Formula; Space group; System; measured; Theory; Remark; Calculated band gap Eg [eV]
Bi4GeSnTe8; Cm; two-dimensional structure, number of layers: 1; -; vdW-DF2; -; 0.3
AsSbSe2Te; R3m; sheet, 1 layer; -; PBE+D3; -; 0.8
BiSbTe3; P2/m; two-dimensional structure, number of layers: 1; -; PBE+D3; -; 0.9
HgS4Zn3(010) slab; Cm; film thickness 7.9 Å; -; HSE06@PBE; -; 2.9
Co4MoNb; F-43m; -; -; PBEsol; -; 0.0
YScInN3; -; (010) film, about 7 Å thick (on the ordered crystal's own axes), with Al for the outermost Y; -; HSE06; -; 1.7
GaInO3(0001) slab; R-3; film thickness 19.1 Å; bulk GaInO3 (β-Ga2O3 type, C2/m): band gap 3.3 eV (approximate); HSE06@PBE; -; 3.0
AgAsBiCl; R3m; two-dimensional structure, number of layers: 1; -; HSE06@PBE; -; 1.0
SeZn(110) slab; -; film thickness 10.0 Å; bulk SeZn (cubic, F-43m): band gap 2.8 eV; HSE06@PBE; -; 2.8
chalcopyrite ZnGeP2; I-42d; (110) surface, 5.8 Å film; bulk ZnGeP2 (I-42d): band gap 2.05 eV (experimental pseudodirect gap quoted from Landolt-Börnstein); HSE06@PBE; -; 0.9
AlAs; -; -; band gap 2.16 eV (298 K); PBE0@PBE; -; 2.8
B2 AuZn; Pm-3m; -; band gap 0 eV (CsCl type, a metal, no gap); RPBE; -; 0.0
AlGaN2(11-20) slab; P3m1; film thickness 9.4 Å; -; PBE+D3; -; 2.3
diamond cubic Si; Fd-3m; (111) surface, 9.4 Å film, hydrogen-capped; bulk Si (diamond cubic, Fd-3m): band gap 1.12 eV (300 K, absorptance spectroscopy with Tauc analysis); HSE06@PBE; -; 1.7
B4N3P; R-3m; two-dimensional structure, 3-layer slab; -; HSE06@PBE; -; 3.9
Al2AsIn2P3; Cm; -; -; LDA; -; 0.5
ferroelectric orthorhombic O2Zr; -; -; O2Zr (P21/c): band gap 5.5 eV; HSE06; -; 5.6
AlAsInP(11-20) slab; R3m; film thickness 10.3 Å; -; HSE06; -; 1.5
AgBr2Cu(11-20) slab; R3m; film thickness 8.4 Å; -; HSEsol; -; 2.4
Si3C; Imm2; -; -; r2SCAN; -; 0.0
CaF2; -; slab model of the (111) surface, approximately 13 Å thick, with H on the outermost F sites; -; r2SCAN; -; 5.1
CuPt3; Pmmm; -; -; PBE; -; 0.0
CsCl-type GdCd; Pm-3m; -; -; r2SCAN; -; 0.0
AgCu2Sn(001) slab; Cmcm; film thickness 4.4 Å; -; r2SCAN; -; 0.0
Hg2K; Imma; -; band gap 0 eV (a metal, no gap); r2SCAN+D3(BJ); -; 0.0
GaS; -; sheet; -; HSE03; -; 3.0
BN; P-6m2; sheet, 4 layers; BN (P-6m2): optical gap 6.1 eV (film, 1 layer, 10 K, deep-UV reflectance and photoluminescence); HSE06@PBE; -; 5.6
SSb2SeTe; R3m; -; -; LDA; -; 0.5
ReO3-type O3W; -; -; O3W (P21/c): band gap 2.8 eV (approximate); HSE06@PBE; doubtful: the step to a band edge, which was taken from another method's bands, may not hold here; 2.2
K2BiSbO6; R3; -; -; HSE06@PBE; -; 2.8
PbS2Sn; -; slab model of the (110) surface, ~12 Å thick ({100} of the parent cubic lattice); -; HSE06@PBE; -; 1.6
orthorhombic GePd(001) slab; -; film thickness 6.3 Å; -; rev-vdW-DF2; -; 0.0